r²SCAN+rVV10 gives Mo3VTe8 [P-6m2, hexagonal] an a of 3.556 Å and a lattice parameter c of 28.25 Å.

PBEsol predicts that titanium on the vanadium site (Ti_{V}) in K2H2VOF5 [C2/c, monoclinic] (on 1 of 4 sublattice sites) has an a of 9.696 Å, a b of 8.006 Å, a lattice parameter c of 7.763 Å, a mean dopant–neighbour distance over the 6 closest atoms of 1.938 Å and a change in average atomic volume of 0.509 %.

r2SCAN predicts that Sb substituting for Cr in WCr4Al [F-43m] (1 in 16) has an a of 6.797 Å, a mean dopant–neighbour distance over the 6 closest atoms of 2.522 Å and a change in average atomic volume of 3.476 %.

r2SCAN predicts that In5GaP3As3 [Pm] has an a of 7.274 Å, a b of 4.188 Å and a lattice parameter c of 10.28 Å.

r2SCAN predicts that TaNb14Mo [P4/mmm, tetragonal] has an a of 6.583 Å and a lattice parameter c of 6.578 Å.

r2SCAN predicts that La6Ge2AsTe3 [P-1, triclinic] has an a of 4.488 Å, a b of 9.102 Å and a lattice parameter c of 10.15 Å.

r2SCAN predicts that LiNbO3-type ZnPbO3 has an a of 5.442 Å and a lattice parameter c of 14.37 Å. As measured, it has a = 5.416, c = 14.332 Å (powder, synchrotron X-ray diffraction).

r2SCAN predicts that substitutional iron (Fe_{Sn}) in gray tin (tin) (Fe doping level: 12.5%) has an a of 6.439 Å, a mean dopant–neighbour distance over the 4 closest atoms of 2.650 Å and a change in average atomic volume of -5.696 %.

PBEsol predicts that zinc on the indium site (Zn_{In}) in Hf5In2 [P-1, triclinic] (on 1 of 8 sublattice sites) has an a of 3.113 Å, a b of 6.863 Å, a lattice parameter c of 7.638 Å, a mean dopant–neighbour distance over the 12 closest atoms of 3.077 Å and a change in average atomic volume of -1.004 %.

r2SCAN predicts that Mg4ScRh5 [P4/mmm, tetragonal] has an a of 3.126 Å, a lattice parameter c of 15.47 Å, a volumetric mass density of 7.216 g/cm³, a mean nearest-neighbour distance of 2.686 Å and a minimum distance between any two atoms of 2.663 Å.

r2SCAN predicts that germanium on the aluminum site (Ge_{Al}) in YMnAlS4 [Imma, orthorhombic] (on 1 of 4 sublattice sites) (remark: not the ground state) has an a of 7.485 Å, a b of 7.599 Å, a lattice parameter c of 10.61 Å, a mean dopant–neighbour distance over the 4 closest atoms of 2.390 Å and a change in average atomic volume of 0.795 %.

r2SCAN gives Cs3MnO3 [P1, triclinic] an a of 6.957 Å, a b of 7.364 Å and a lattice parameter c of 7.392 Å.

r2SCAN gives Al2NP [P-4m2, tetragonal] an a of 3.482 Å and a lattice parameter c of 4.884 Å.

r2SCAN gives Cu2HgGeSe2Te2 [C2] an a of 12.91 Å, a b of 5.997 Å and a lattice parameter c of 5.983 Å.

r2SCAN predicts that hafnium on the zirconium site (Hf_{Zr}) (site 1 of 2) in Zr3TiO8 [Cmmm, orthorhombic] (on 1 of 6 sublattice sites) has an a of 6.772 Å, a b of 6.787 Å, a lattice parameter c of 6.365 Å, a mean dopant–neighbour distance over the 6 closest atoms of 2.083 Å and a change in average atomic volume of -0.307 %.

r2SCAN predicts that tellurium on the arsenic site (Te_{As}) (site 1 of 3) in In5Al3P5As3 [P3m1, trigonal] (on 1 of 9 sublattice sites) has an a of 4.114 Å, a lattice parameter c of 27.17 Å, a mean dopant–neighbour distance over the 4 closest atoms of 2.797 Å and a change in average atomic volume of 1.143 %.

PBEsol predicts that In5Sn2Bi5 [C2/m] has an a of 11.30 Å, a b of 5.158 Å and a lattice parameter c of 12.69 Å.

r2SCAN gives MgV2O4 [Imma, orthorhombic] an a of 5.840 Å, a b of 5.935 Å and a lattice parameter c of 8.476 Å.

r2SCAN gives BaSc2Pt2 [I4/mmm, tetragonal] an a of 4.542 Å and a lattice parameter c of 11.84 Å.

r2SCAN gives tin on the aluminum site (Sn_{Al}) in CdAlAsSe [R3m, rhombohedral] (on 1 of 7 sublattice sites) an a of 4.172 Å, a lattice parameter c of 20.81 Å, a mean dopant–neighbour distance over the 4 closest atoms of 2.723 Å and a change in average atomic volume of 2.881 %.

r2SCAN gives NiCu2Al2 [R-3m] an a of 2.680 Å and a lattice parameter c of 30.84 Å.

r2SCAN gives Mg2Cd3SSe4 [Imm2, orthorhombic] an a of 4.251 Å, a b of 21.21 Å and a lattice parameter c of 6.007 Å.

r2SCAN predicts that Sr3SeTe2 [P-3m1, trigonal] has an a of 4.635 Å and a lattice parameter c of 11.39 Å.

r²SCAN+rVV10 gives Ge2As2Te5 [P-3m1, trigonal] an a of 4.112 Å and a lattice parameter c of 16.86 Å. As measured, it has a = 4.084, c = 17.01 Å (trigonal).